Computed values

Compound; Space group; Case; measured; Theory; Result
NbMoSSe3; Pmm2; -; -; r²SCAN+rVV10; mean atomic volume 20.8 Å^3/atom
Ga1 Se1 Te1 Tl1; -; atomically thin sheet; -; PBE+D3(BJ); "length of lattice vector a 4.063 Å; avg. NN distance rNN 2.656 Å; z_max − z_min of the atomic positions 5.305 Å"
tetragonal Al4 Mn1 Ni3; P4/mmm, no. 123; -; -; PBEsol; ΔHf -0.57 eV/atom
molybdenum ditelluride; -; atomically thin sheet, 180°-twisted bilayer with Te in the hollow position; -; LDA; CBM depth below vacuum 4.05 eV
cobalt ditelluride; -; atomically thin sheet, bilayer, parallel stacking, Te over Co; -; PW91; electronic density of states near the Fermi level (within about 0.2 eV) 0.577 states/eV per atom
trigonal Hf1 Se1 Te3 Zr1; P3m1, no. 156; (2,2) superlattice; -; PBE+D3(BJ); "density ρ 7.392 g cm⁻³; avg. NN distance rNN 2.811 Å; length of lattice vector a 3.830 Å; unit-cell edge length c 25.87 Å; average distance d_avg from Zr to the 6 nearest atoms 2.839 Å; average distance d_avg from Hf to the 6 nearest atoms 2.819 Å"
tetragonal Hf1 N2 Sc1; P4/mmm, no. 123; (3,3) superlattice; -; LDA; "density ρ 9.490 g cm⁻³; avg. NN distance rNN 2.186 Å; length of lattice vector a 3.145 Å; unit-cell edge length c 13.35 Å; average distance d_avg from Sc to the 6 nearest atoms 2.224 Å; average distance d_avg from Hf to the 6 nearest atoms 2.225 Å"
rhombohedral Al1 Ga1 In1 O6 Sc1; R3, no. 146; (1,1) superlattice; -; LDA; ΔHf -2.86 eV/atom
trigonal Cd1 S1 Se1 Te2 Zn3; P3m1, no. 156; (2,2) superlattice; -; LDA; mean atomic volume 24.8 Å^3/atom
monoclinic Al1 As2 Ga2 In1 Sb2; Pm, no. 6; (2,2) superlattice; -; PBEsol; mean atomic volume 26.9 Å^3/atom
marcasite iron(II) disulfide; -; -; formation enthalpy = -40.5 kcal/mol (marcasite, 298 K); PBEsol; ΔHf -0.71 eV/atom
palladium; -; -; plasma energy = 5.46 eV (Drude fit by eye to infrared optical constants); LDA; "direction-averaged Drude plasma frequency 7.026 eV; direction-averaged ρλ 4.326 10⁻¹⁶ Ω m²"